PET-MAD-S 1.6+D3(BJ) (machine-learned potential) predicts that C3H9ClSi in P21/m has a formation energy of -0.4 eV atom⁻¹.
HSE06 gives Hf3Pt2FeAl3 in P-62m a net spin moment of 0.1 μB/atom.
PBEsol predicts that CaCoNiGe2 in I-4m2 has a net spin moment of 0.1 μB/atom.
PBEsol predicts that CrAg5 in Cmmm (spins up-up-down) has a net spin moment of 0.3 μB/atom.
PBEsol gives MnGeSb2O8 in Cmmm (remark: not the ground state) a lowest Γ-point phonon frequency excluding acoustic modes (imaginary reported as negative) of 126.2 1/cm.
HSE06 gives Ru2IrO6 in P-3m1 (biaxial ε∥ = +0.8%, (0001) plane) an average DOS within approximately ±0.2 eV of the Fermi level of 0.222 states/eV per atom.
HSE06 gives Y2ZnSnO6 in C2/m a formation energy of -2.6 eV atom⁻¹.
HSE06 predicts that strontium orthovanadate (Sr3V2O8) in C2 ((001) in-plane biaxial strain of +1.6%, no out-of-plane cell relaxation) has a calculated Eg of 5.2 eV. Measurements on unstrained Sr3V2O8 (R-3m) find a band gap of 3.45 eV (powder, 295 K, UV-visible diffuse reflectance).
PBEsol predicts that Ni7Sn in P-6m2 (lattice fixed to that of Ni7Ge) has an average distance from each atom to its closest neighbor of 2.417 angstrom and a mean Sn-site bond distance (CN = 12) of 2.491 angstrom.
PBEsol gives CrV2MoN4 in P-3m1 (+2% biaxial strain in the (0001) plane) an average DOS within approximately ±0.2 eV of the Fermi level of 0.396 states/eV per atom, an energy difference ΔE with respect to the unstrained lattice of 15.45 meV atom⁻¹ and an average in-plane stress (tensile positive) of 14.09 GPa.
r2SCAN+rVV10 predicts that CaNi2Sb2O4Se2 in I4/mmm (-1.2% uniaxial strain parallel to [110]) has a cell parameter a of 3.714 angstrom, a c-axis length of 25.74 angstrom, a ρ_calc of 5.827 g/cm³, an average distance from each atom to its closest neighbor of 2.191 angstrom, a shortest O–neighbor distance in the first coordination shell of 2.073 angstrom and a largest O–ligand distance in the first coordination shell of 2.073 angstrom.
HSE03+SOC predicts that AuSi4As2 in C2/m has a calculated Eg of 0.0 eV.
HSE06 predicts that BaZrN2 in P4/nmm has a calculated Eg of 2.1 eV. Experimentally, it has a band gap of 1.97 eV (polycrystal, optical absorption edge).
r²SCAN gives Hf in Im-3m an average DOS within approximately ±0.2 eV of the Fermi level of 1.858 states/eV per atom and a ⟨vF⟩ of 4.017 10⁵ m/s.
r2SCAN+D3(BJ) gives LiYO2 in P4/nmm an average electron effective mass of 0.56 mₑ.
HSE06 predicts that Sc3InGa2Al4As10 in C2 has a mean As-site bond distance (CN = 4) of 2.534 angstrom.